Task: estimate the hybrid DFT (HSE06) result for orthorhombic Ag₃ClI₂ (Imm2, orthorhombic).
Answer: computed band gap 2.40 eV

Q: What does hybrid DFT (HSE06) give for CaZnAsH (R-3m)?
A: The computed band gap is 1.52 eV.

Task: estimate the sX-LDA result for ZnGa2GeO6 (R3).
Answer: computed band gap 4.92 eV

Q: What does M06-SX give for hexagonal Bi₅Ta₃In (P6/mmm, hexagonal)?
A: The computed band gap is 0.00 eV.

Task: estimate the DFT (r2SCAN) result for monoclinic SnPb₃S₄ (C2/c, monoclinic).
Answer: computed band gap 0.35 eV

Task: estimate the DFT-PBEsol result for tetragonal VPO₅ (P4₂/mbc, tetragonal) (+2% strain along [001], no Poisson relaxation).
Answer: computed band gap 1.77 eV

Q: What does DFT (r2SCAN) give for hexagonal CrTiB₄ (P6/mmm, hexagonal)?
A: The computed band gap is 0.00 eV.

Q: What does MS-PBEl give for rhombohedral NiCo₆Fe₂Lu₃ (R-3m, rhombohedral)?
A: The computed band gap is 0.00 eV.

Q: What does hybrid DFT (HSE06) give for Gd2Pd6In (P-3m1) (+1.5% uniaxial strain along [0001])?
A: The computed band gap is 0.00 eV.

Q: What does HISS give for hexagonal Mn₂C (P6₃/mmc, hexagonal)?
A: The computed band gap is 0.00 eV.

Task: estimate the DFT (r2SCAN) result for cubic PbCaCs₂Br₆ (Fm-3m, cubic).
Answer: computed band gap 4.24 eV

Task: estimate the DFT (r2SCAN) result for monoclinic HgPb₂Sn₂Te₅ (Cm, monoclinic).
Answer: computed band gap 0.00 eV

Q: What does HISS give for trigonal Ti₆CO₂ (P-31m, trigonal)?
A: The computed band gap is 0.00 eV.

Q: What does DFT (r2SCAN) give for monoclinic V₂LiNaSe₃S (C2/m, monoclinic)?
A: The computed band gap is 0.34 eV.

Q: What does r2SCAN+rVV10 give for monoclinic C₁₂H₂₀CoN₂O₁₂ (C2/m, monoclinic) (at 0.5 gigapascals) (remark: doubtful: it relaxed to a cell whose proportions differ from the given one's by over 8%)?
A: The computed band gap is 1.00 eV.

Task: estimate the M06-SX result for monoclinic GaHg₂CuSe₃S (Cm, monoclinic) (Cm ordering, 50% unlike pairs).
Answer: computed band gap 0.73 eV

Q: What does hybrid DFT (HSE06) give for monoclinic Zr₄PSe₅ (C2/m, monoclinic) ((001) plane strained biaxially by +2.4%)?
A: The computed band gap is 0.00 eV.

Q: What does hybrid DFT (HSE06) give for Al2Ru (P4/mmm)?
A: The computed band gap is 0.00 eV.
In the lab, Al2Ru (Fddd) shows a band gap of 0.3 eV (polycrystal, 95% dense, Arrhenius fit of resistivity above 500 K).

Task: estimate the optB88-vdW result for orthorhombic PtTa (Pmma, orthorhombic).
Answer: computed band gap 0.00 eV
Experiment gives PtTa (phase not stated) a band gap of 0 eV (a metal, no gap).

Task: estimate the DFT (r2SCAN) result for orthorhombic AlB₂N₂P (Imm2, orthorhombic).
Answer: computed band gap 0.00 eV

Q: What does B1WC give for orthorhombic C₂H₂N₂O (Pnma, orthorhombic) (at 2 gigapascals)?
A: The computed band gap is 5.17 eV.

Q: What does HSE12s give for orthorhombic SO₂ (Aea2, orthorhombic) (at 6 gigapascals)?
A: The computed band gap is 3.72 eV.

Q: What does hybrid DFT (HSE06) give for TiAu2In (P4/mmm)?
A: The computed band gap is 0.00 eV.

Q: What does AM05 give for tetragonal SnPb₄S₃Se₂ (I4/mmm, tetragonal)?
A: The computed band gap is 0.18 eV.